First-principles data

r2SCAN gives La2CuInS5 in Pnma a bulk modulus B of 81 GPa.

r2SCAN gives Pr6SiN4 in Cmcm a formation energy of -1.25 eV per atom.

r2SCAN gives the (10-10) surface of Ta8Rh in R-3 a WF of 4.69 eV.

r2SCAN predicts that the Ho2RuIr3(20-23) surface in P6_3/mmc has a surface energy σ of 2.22 J/m^2.

G0W0 from r2SCAN gives PrAsO3 in P21/c (remark: 4f levels left out) a calculated Eg (G0W0) of 5.14 eV.

r2SCAN predicts that the (11-26) surface of Ti9O2N4 in P-3c1 has a surface energy σ of 2.30 J/m^2.

r2SCAN predicts that the SrZnO2(01-12) surface in P3_121 has a surface energy σ of 0.96 J/m^2.

r2SCAN predicts that ScAg4 in I4/m has a crystallographic density Dx of 8.92 g/cm^3, an energy above the lowest-energy combination of other phases of -12 meV/atom, an E_coh per atom of 3.29 eV per atom and a density of states at the Fermi level of 0.36 per eV per atom.

r2SCAN predicts that the alpha2-Ti3Al(10-10) surface has a surface energy σ of 2.21 J/m^2.

r2SCAN+rVV10 predicts that MoGa15Ge4Sb8Te4 in P1 has a calculated band-gap energy of 0.21 eV.

r2SCAN predicts that fluorite-type AuAl2 has a mean atomic volume of 18.0 Å³ per atom. Measurements on it find a volume of 18.00 Å³/atom (diffraction).

r2SCAN+rVV10 predicts that the kesterite-type Cu2ZnGeSe4(123) surface (remark: may be polar) has a surface energy σ of 0.65 J/m^2.

r2SCAN predicts that TaRh5Ga4 in P4/mmm has a bulk modulus B of 224 GPa.

r2SCAN gives Sc6SeS5 in C2/m a mean atomic volume of 18.1 Å³ per atom.

r2SCAN gives the Ta4Ni2N(111) surface in Fd-3m a H adsorption energy (r2SCAN) of -1.05 eV.

HSE06 predicts that Zr8V15O52(AsO4) in R3 has a calculated band gap in the presence of spin-orbit coupling of 4.09 eV.